Computed values

Task: estimate the PET-MAD-S 1.6+D3(BJ) (machine-learned potential) result for Hf2ZrTiO8 (C222) (+1.5% biaxial strain in the (001) plane, other dimensions held) (remark: without LO-TO splitting).
Answer: top zone-centre optical mode 794 1/cm

Q: What does PBE give for CsRbZrCl6 (F-43m) (remark: without LO-TO splitting)?
A: The top zone-centre optical mode is 310 1/cm.

Task: estimate the PBEsol result for Ba2ScTaO6 (P4/mmm) (remark: without LO-TO splitting).
Answer: top zone-centre optical mode 751 1/cm

Q: What does PBEsol give for tetragonal Br1 Na1 Si1 Sr2 (P4mm, #99) (remark: without LO-TO splitting)?
A: The top zone-centre optical mode is 270 1/cm.

Task: estimate the LDA result for tetragonal copper monoiodide (uniaxial [110] strain of +2%, laterally clamped) (remark: without LO-TO splitting).
Answer: top zone-centre optical mode 178 1/cm
Measurements on unstrained CuI (F-43m) find a highest zone-centre phonon of 133 cm⁻¹ (single crystal, 80 K, Raman).

Task: estimate the SevenNet-l3i5 (machine-learned potential) result for orthorhombic Pb1 S1 Sn1 Te1 (Pmm2, #25) (remark: without LO-TO splitting).
Answer: top zone-centre optical mode 180 1/cm

Task: estimate the PET-MAD-S 1.6 (machine-learned potential) result for rhombohedral Ac4 Ge2 Hg1 Li1 (R-3m, #166) (remark: without LO-TO splitting).
Answer: top zone-centre optical mode 253 1/cm

Q: What does PBEsol give for alpha-ditantalum carbide (under biaxial strain of +2.4% in the (0001) plane, other dimensions fixed) (remark: without LO-TO splitting)?
A: The top zone-centre optical mode is 624 1/cm.

Q: What does EAM (force field) give for L12 Ni3Pt (Pm-3m, #221) (remark: without LO-TO splitting)?
A: The top zone-centre optical mode is 287 1/cm.

Q: What does PBEsol give for orthorhombic ordered Si0.25Ge0.75O2 (Immm, #71) (remark: without LO-TO splitting)?
A: The top zone-centre optical mode is 847 1/cm.

Q: What does SevenNet-0 (machine-learned potential) give for TiNbCl6 (Fm-3m) (remark: without LO-TO splitting)?
A: The top zone-centre optical mode is 349 1/cm.

Q: What does r2SCAN give for cubic ordered Sc0.25Al0.75N (Pm-3m, #221) (P = 4 GPa) (remark: without LO-TO splitting)?
A: The top zone-centre optical mode is 740 1/cm.

Task: estimate the r2SCAN result for SrAg2O2 (I41/amd) (remark: without LO-TO splitting).
Answer: top zone-centre optical mode 538 1/cm

Task: estimate the PBE+D3(BJ) result for rhombohedral Se1 Sn1 Te1 (R3m, #160) (at the lattice parameters of MoSeTe) (remark: without LO-TO splitting).
Answer: top zone-centre optical mode 178 1/cm

Q: What does GFN1-xTB (tight binding) give for wurtzite indium mononitride (uniaxial [0001] strain of +3%, laterally clamped) (remark: without LO-TO splitting)?
A: The top zone-centre optical mode is 419 1/cm.
In the lab, InN (F-43m) shows a highest zone-centre phonon of 457 cm⁻¹ (film, Raman scattering).

Task: estimate the PET-OMat-S (machine-learned potential) result for monoclinic Cd1 Mg4 Ni1 O6 (P2/m, #10) (remark: without LO-TO splitting).
Answer: top zone-centre optical mode 604 1/cm

Task: estimate the SevenNet-l3i5 (machine-learned potential) result for tetragonal Al2 Ba1 Mg3 Nb2 O12 (I4mm, #107) (remark: without LO-TO splitting).
Answer: top zone-centre optical mode 914 1/cm

Q: What does CHGNet 0.3.0 (machine-learned potential) give for cubic Ca3 In1 (Fm-3m, #225) (under biaxial strain of -0.75% in the (111) plane) (remark: without LO-TO splitting)?
A: The top zone-centre optical mode is 160 1/cm.

Q: What does PBE give for CsCl-type RbI (Pm-3m) (+2% biaxial strain in the (001) plane) (remark: without LO-TO splitting)?
A: The top zone-centre optical mode is 43 1/cm.
When RbI (Fm-3m) is measured, the highest zone-centre phonon is 76 cm⁻¹ (film, far-infrared transmission).

Q: What does rigid-ion Morse (force field) give for orthorhombic O4 Si1 Zr1 (Cmmm, #65) (remark: doubtful: it relaxed to a cell whose proportions differ from the given one's by over 8%; without LO-TO splitting)?
A: The top zone-centre optical mode is 978 1/cm.
When O4 Si1 Zr1 (zircon, tetragonal, I41/amd) is measured, the highest zone-centre phonon is 1008 cm⁻¹ (Raman spectroscopy).

Q: What does MACE-MPA-0 (machine-learned potential) give for LaScAl2O6 (P4/mmm) (remark: without LO-TO splitting)?
A: The top zone-centre optical mode is 852 1/cm.

Q: What does EAM (force field) give for orthorhombic Ag1 Mo1 (Cmme, #67) (remark: without LO-TO splitting)?
A: The top zone-centre optical mode is 250 1/cm.

Task: estimate the MACE-MPA-0 (machine-learned potential) result for trigonal Ag1 Ga1 O1 S1 (P3m1, #156) (remark: without LO-TO splitting).
Answer: top zone-centre optical mode 387 1/cm

Task: estimate the AM05 result for tetragonal Sc1 Ta1 (P4/mmm, #123) (remark: without LO-TO splitting).
Answer: top zone-centre optical mode 140 1/cm

Q: What does PBE give for rhombohedral Pb1 Se1 Sn1 Te1 (R3m, #160) (remark: without LO-TO splitting)?
A: The top zone-centre optical mode is 122 1/cm.

Q: What does PET-OMAD-S+D3(BJ) (machine-learned potential) give for monoclinic Hg2 S3 Se1 Zn2 (Pm, #6) (remark: without LO-TO splitting)?
A: The top zone-centre optical mode is 331 1/cm.

Q: What does r2SCAN give for cubic In3 La1 (Pm-3m, #221) (remark: without LO-TO splitting)?
A: The top zone-centre optical mode is 143 1/cm.

Task: estimate the PET-MAD-S 1.6 (machine-learned potential) result for tetragonal Te8 W1 Zr1 (P422, #89) (at the lattice parameters of TiWTe8) (remark: without LO-TO splitting).
Answer: top zone-centre optical mode 198 1/cm

Q: What does PET-MAD-S 1.6+D3(BJ) (machine-learned potential) give for Al4TeSe2S (P3m1) (remark: without LO-TO splitting)?
A: The top zone-centre optical mode is 450 1/cm.

Q: What does LDA give for rhombohedral ordered Hg0.5Zn0.5S (R3m, #160) (under biaxial strain of +3% in the (0001) plane) (remark: without LO-TO splitting)?
A: The top zone-centre optical mode is 331 1/cm.

Q: What does r2SCAN give for C15 CaPd2 (Fd-3m) (remark: without LO-TO splitting)?
A: The top zone-centre optical mode is 250 1/cm.

Q: What does GFN1-xTB (tight binding) give for CuPt-ordered InGaP2 (R3m) (remark: without LO-TO splitting)?
A: The top zone-centre optical mode is 343 1/cm.
Experiment gives InGaP2 (alloy, F-43m) a highest zone-centre phonon of 372 cm⁻¹ (infrared transmission).